Computed values

Experiment gives unstrained Si (Fd-3m) an electron mass of 0.191 mₑ (the transverse mass). GFN1-xTB (tight binding) gives open-framework Si (Si24) (Cmcm) (+3% biaxial strain in the (100) plane) (remark: doubtful) a me* of 0.40 m_e.

PBEsol predicts that Ga₂AlP₂As (P3m1, #156) (-3.6% biaxial strain in the (0001) plane) has a me* of 0.33 m_e.

GLLB-SC gives ordered Ge₁.₅Si₁.₅N₄ (Pm, #6) a me* of 0.36 m_e.

SCAN gives RbPbI₂Br (Pmmm, #47) (at 8 GPa) a me* of 0.22 m_e.